First-principles data

We ran rev-vdW-DF2 on substitutional sulfur on the nitrogen site (site 2 of 3) in triclinic Al2B4N5P in P1 (1-in-15 replacement) and found that its total spin moment ms of the cell is 0.999 Bohr magnetons and its largest single-site spin moment (m_max) is 0.117 Bohr magnetons.

When the (010) surface of BaScAuSe3 in P21/m (6.1 Å film) is calculated with GGA-PBEsol, the ionisation energy is 4.45 eV.

We ran LAK on a neutral missing germanium atom (site 3 of 4) in orthorhombic SnSi7Ge8 in Amm2 (32-site supercell, all Δμ = 0 relative to the elemental phases) (remark: doubtful: it includes the strain energy of another functional's geometry) and found that its E_f is 2.70 eV.

When monoclinic ScTl2BiSe4 in P2/m is calculated with HSEsol, the theoretical maximum bandgap in the neighbourhood of the Fermi energy is 0.730 eV and the theoretical energy of the lowest unoccupied state relative to the highest occupied state is 0.730 eV.

When a neutral Ga vacancy in Mg5Ga4Al4 in P-1 (26-atom cell, from the pure elements) is calculated with HSE (remark: doubtful: it includes the strain energy of another functional's geometry), the E_f is 0.89 eV.

We ran BLYP on a neutral H interstitial in NaBiHf2O6 in R3 (40-atom cell, from the pure elements) (remark: doubtful: it includes the strain energy of another functional's geometry) and found that its E_f is 1.85 eV.

We ran r²SCAN on substitutional zinc on the gallium site in monoclinic ScCu9Ga2 in C2/m (1-in-6 replacement) and found that its substitution energy E_sub is 0.08 eV.

When a (11-20)-oriented surface of rhombohedral Cd5SSe3Te in R3m (film 4.3 angstroms in thickness) is calculated with r2SCAN+SOC (remark: doubtful: it includes the strain energy of another functional's geometry), the γ_surf is 0.28 J/m2.

When substitutional vanadium on the tantalum site in orthorhombic TaWS4 in Pmmn (1-in-4 replacement) is calculated with r2SCAN+D3(BJ), the unit-cell edge length a is 3.229 angstrom, the length of lattice vector b is 12.20 angstrom, the cell parameter along the c axis is 5.608 angstrom, the mean dopant–neighbour distance over the 6 closest atoms is 2.374 angstrom and the ΔV/V (per-atom volumes) is -1.460 %.

We ran HSE on orthorhombic Sn2CdTeS2 in Cmcm and found that its D(E) averaged from about 0.4 eV below to about 0.4 eV above EF is 0.053 states/eV per atom.

We ran HSE on substitutional zinc on the aluminum site (4-fold site) in monoclinic CaPtAl4 in P21/m (1-in-16 replacement) and found that its D(E) averaged from about 0.4 eV below to about 0.4 eV above EF is 0.276 states/eV per atom.

When trigonal Li2HfBr6 in P-31m is calculated with rev-vdW-DF2, the unit-cell edge length a is 6.641 angstrom and the cell parameter along the c axis is 6.244 angstrom.

We ran r2SCAN+D4 on a 2D sheet of rhombohedral Ga2S2Te in R-3m (1L) and found that its cleavage energy is 0.28 J/m2.

We ran HISS on a (001)-oriented surface of orthorhombic RbSrCl3 in Pnma (film 15.2 angstroms in thickness) and found that its electron affinity χ is 1.57 eV.

Experimentally, FeCr2O4 (Fddd) has a band gap of 2.5 eV (single crystal, 10 K, optical conductivity onset from reflectivity). When xieite (FeCr2O4) is calculated with HSE (remark: doubtful), the theoretical maximum bandgap in the neighbourhood of the Fermi energy is 2.628 eV.

When a (001)-oriented surface of monoclinic LaAs2 in P21/c (film 10.2 angstroms in thickness) is calculated with DFT-LDA, the γ_surf is 1.15 J/m2.